Computed values

hybrid DFT (HSE06) gives trigonal ordered Sn0.5Ge1.5C (P3m1) (under biaxial strain of +1.6% in the (0001) plane, other dimensions fixed) a density of electronic states g(E) within roughly 0.2 eV on either side of the Fermi level of 0.076 states/eV per atom, a strain energy of 7.046 meV atom⁻¹ and a half-trace of the in-plane stress tensor (compression negative) of 4.053 GPa.
DFT (r2SCAN) gives monoclinic Zr2InS4 (P2/m) a density of electronic states g(E) within roughly 0.2 eV on either side of the Fermi level of 0.356 states/eV per atom.
TM predicts that orthorhombic Hf2ZrTaSi2 (Fmm2) has a density of electronic states g(E) within roughly 0.2 eV on either side of the Fermi level of 0.413 states/eV per atom.
PBEsol+D3(BJ)+SOC gives cubic Si4GeC3 (P-43m) ((001) in-plane biaxial strain of +1.6%) a density of electronic states g(E) within roughly 0.2 eV on either side of the Fermi level of 0.133 states/eV per atom.
WC gives Mn2PtGe (P4/mmm) (-3.6% uniaxial strain along [100]) a density of electronic states g(E) within roughly 0.2 eV on either side of the Fermi level of 0.780 states/eV per atom, a Fermi-surface average of v_F of 2.583 10⁵ m/s, a spin polarization near the Fermi level of -46.38 % and a largest local magnetic moment (spin contribution) of 3.161 Bohr magnetons.
r2SCAN+SOC predicts that body-centered cubic gold has a density of electronic states g(E) within roughly 0.2 eV on either side of the Fermi level of 0.281 states/eV per atom and a Fermi-surface average of v_F of 14.06 10⁵ m/s.
GAM gives rhombohedral InB2AlSb4 (R3m) a density of electronic states g(E) within roughly 0.2 eV on either side of the Fermi level of 0.118 states/eV per atom.
DFT-PBEsol gives tetragonal HfPd6Zn (P4/mmm) ((001) in-plane biaxial strain of +1.5%) a density of electronic states g(E) within roughly 0.2 eV on either side of the Fermi level of 0.805 states/eV per atom, a strain energy of 3.048 meV atom⁻¹ and a half-trace of the in-plane stress tensor (compression negative) of 2.121 GPa.
DFT-PBEsol predicts that Ca2Pd3Ag (R-3m) has a density of electronic states g(E) within roughly 0.2 eV on either side of the Fermi level of 0.431 states/eV per atom, a Hill shear modulus of 41.31 GPa, a Young's modulus (Voigt–Reuss–Hill average) of 108.8 GPa, a single-crystal elastic constant C11 of 161.0 GPa, a single-crystal elastic constant C12 of 67.75 GPa and a single-crystal elastic constant C13 of 65.17 GPa.
DFT (r2SCAN) gives tetragonal Ag2Cu (I4/mmm) a density of electronic states g(E) within roughly 0.2 eV on either side of the Fermi level of 0.275 states/eV per atom, a Fermi-surface average of v_F of 10.94 10⁵ m/s, a direction-averaged Drude plasma frequency of 8.850 eV, an intraband plasma frequency ω_p (E ∥ ab) of 8.829 eV, a c-axis unscreened plasma energy of 8.893 eV and a direction-averaged ρλ of 8.330 10⁻¹⁶ Ω m².
optB86b-vdW predicts that orthorhombic Sr2Ag2Al (Immm) has a density of electronic states g(E) within roughly 0.2 eV on either side of the Fermi level of 0.564 states/eV per atom.
DFT (r2SCAN) predicts that monoclinic Sc3Se2S2 (C2/m) has a density of electronic states g(E) within roughly 0.2 eV on either side of the Fermi level of 0.292 states/eV per atom.
Experiment gives FeAl (Pm-3m) an ordered moment of 0 μB (for Fe). r2SCAN+rVV10 gives orthorhombic iron monoaluminide (Imma) a density of electronic states g(E) within roughly 0.2 eV on either side of the Fermi level of 0.545 states/eV per atom, a Fermi-surface average of v_F of 4.012 10⁵ m/s, a spin polarization near the Fermi level of -51.38 % and a largest local magnetic moment (spin contribution) of 2.403 Bohr magnetons.
EV93 gives trigonal Zr3SSeTe4 (P3m1) ((0001) in-plane biaxial strain of -2%) a density of electronic states g(E) within roughly 0.2 eV on either side of the Fermi level of 0.246 states/eV per atom.
DFT (LDA) gives tetragonal FeCuN (P4/nmm) (under 12 GPa pressure) a density of electronic states g(E) within roughly 0.2 eV on either side of the Fermi level of 1.052 states/eV per atom, a spin polarization near the Fermi level of -43.31 % and a largest local magnetic moment (spin contribution) of 1.759 Bohr magnetons.
OFR2 predicts that tetragonal SrHg2Ge2 (I4/mmm) (at the lattice parameters of SrHg2In2) has a density of electronic states g(E) within roughly 0.2 eV on either side of the Fermi level of 0.319 states/eV per atom.
DFT-PBEsol predicts that tetragonal ZrPt5Sb (P4/mmm) has a density of electronic states g(E) within roughly 0.2 eV on either side of the Fermi level of 0.498 states/eV per atom, a Hill shear modulus of 56.37 GPa, a Young's modulus (Voigt–Reuss–Hill average) of 154.4 GPa, a single-crystal elastic constant C11 of 266.1 GPa, a single-crystal elastic constant C12 of 179.5 GPa and a single-crystal elastic constant C13 of 154.6 GPa.
DFT-PBEsol gives rhombohedral PdAl4Si (R-3m) a density of electronic states g(E) within roughly 0.2 eV on either side of the Fermi level of 0.320 states/eV per atom.
DFT (r2SCAN) gives monoclinic ruthenium monosilicide (C2/m) a density of electronic states g(E) within roughly 0.2 eV on either side of the Fermi level of 0.871 states/eV per atom, a Fermi-surface average of v_F of 3.194 10⁵ m/s, a direction-averaged Drude plasma frequency of 4.787 eV and a direction-averaged ρλ of 8.853 10⁻¹⁶ Ω m².
HISS predicts that tetragonal VNi2Ag (P4/mmm) has a density of electronic states g(E) within roughly 0.2 eV on either side of the Fermi level of 0.543 states/eV per atom and a Fermi-surface average of v_F of 5.340 10⁵ m/s.
DFT (r2SCAN) gives Mg6IrRh2 (P-3m1) a density of electronic states g(E) within roughly 0.2 eV on either side of the Fermi level of 0.307 states/eV per atom.
rSCAN gives rhombohedral ordered Sn0.25Si0.25Ge0.5 (R3m) (under 2 GPa pressure) a density of electronic states g(E) within roughly 0.2 eV on either side of the Fermi level of 0.021 states/eV per atom.
optB86b-vdW predicts that monoclinic Zr2Co2FeNi (C2/m) (at the lattice parameters of Zr2Co2NiPd) has a density of electronic states g(E) within roughly 0.2 eV on either side of the Fermi level of 1.026 states/eV per atom, a spin polarization near the Fermi level of -26.63 % and a largest local magnetic moment (spin contribution) of 1.716 Bohr magnetons.
WC gives Pt3Sn (P63/mmc) (on the lattice of Ni3Sn) (remark: doubtful) a density of electronic states g(E) within roughly 0.2 eV on either side of the Fermi level of 0.404 states/eV per atom.
hybrid DFT (HSE06) predicts that MoSi2-type Cr2Al has a density of electronic states g(E) within roughly 0.2 eV on either side of the Fermi level of 0.456 states/eV per atom and a Fermi-surface average of v_F of 5.012 10⁵ m/s.
rev-vdW-DF2 predicts that AuAsS2 (Cm) (on the lattice of AuPS2) has a density of electronic states g(E) within roughly 0.2 eV on either side of the Fermi level of 0.160 states/eV per atom and a Fermi-surface average of v_F of 3.123 10⁵ m/s.
DFT (r2SCAN) gives orthorhombic Y2HfN (Immm) (at the lattice parameters of Sc2HfN) a density of electronic states g(E) within roughly 0.2 eV on either side of the Fermi level of 0.810 states/eV per atom and a Fermi-surface average of v_F of 3.342 10⁵ m/s.
WC predicts that tetragonal CaY2Au3 (P4/mmm) has a density of electronic states g(E) within roughly 0.2 eV on either side of the Fermi level of 0.667 states/eV per atom.
r2SCAN+rVV10+SOC gives rhombohedral Zr2Ir3Al2 (R-3m) a density of electronic states g(E) within roughly 0.2 eV on either side of the Fermi level of 0.244 states/eV per atom.
DFT (r2SCAN) predicts that orthorhombic NiPdAgIn (Pmmm) has a density of electronic states g(E) within roughly 0.2 eV on either side of the Fermi level of 0.265 states/eV per atom.
WC gives hexagonal TaRhCo (P6_3/mmc) ((0001) in-plane biaxial strain of -1.5%) a density of electronic states g(E) within roughly 0.2 eV on either side of the Fermi level of 0.891 states/eV per atom.
OFR2 predicts that Mg2Sc2Ni (I4/mmm) (+1% biaxial strain in the (001) plane) has a density of electronic states g(E) within roughly 0.2 eV on either side of the Fermi level of 0.518 states/eV per atom, a strain energy of 1.166 meV atom⁻¹ and a half-trace of the in-plane stress tensor (compression negative) of 1.061 GPa.